Benchmark for C32H40N2S2 (P-1)

Volume: calculated: r2SCAN+rVV10 8.72 Å³/atom | measured: 9.28 Å³/atom (100 K, diffraction)